DFT results

compound	space group	case	functional	volume per atom [Å³ per atom]	experimental value
trigonal Al2AsBi	P3m1	-	PET-OMat-S (machine-learned potential)	28.3	-
monoclinic ordered Ge0.5Si0.5O2	P21/c	under uniaxial strain of -0.5% in the [010] direction	DFT (PBEsol)	8.6	-
tetragonal La2TiRuO6	P4/mmm	at a pressure of 8 GPa	SevenNet-l3i5 (machine-learned potential)	12.1	-
FePt2Ni5	P4/mmm	-1.5% biaxial strain in the (001) plane	PET-OMat-S (machine-learned potential)	11.9	-
L10 AuPd	-	-	MACE-MPA-0 (machine-learned potential)	16.8	-
rhombohedral GaTaCGe	R3m	-	SevenNet-l3i5 (machine-learned potential)	17.2	-
trigonal Hg3SSeTe	P3m1	-	SevenNet-0 (machine-learned potential)	31.5	-
monoclinic ordered Cd0.25Zn0.75O	Cm	+1.2% (001) biaxial strain	DFT (PBEsol)	12.9	-
orthorhombic NiCoSi	Pnma	-	DFT (PBEsol)	10.5	-
orthorhombic zirconium silicate (ZrSiO4)	Cmmm	-	DFT (PBE)	10.6	ZrSiO4 (I41/amd): volume 10.91 Å³/atom (diffraction)
Zn4Bi2S	P4/mmm	-	DFT (PBEsol)	24.0	-
cubic In4P3N	P-43m	-	GFN1-xTB (tight binding)	24.2	-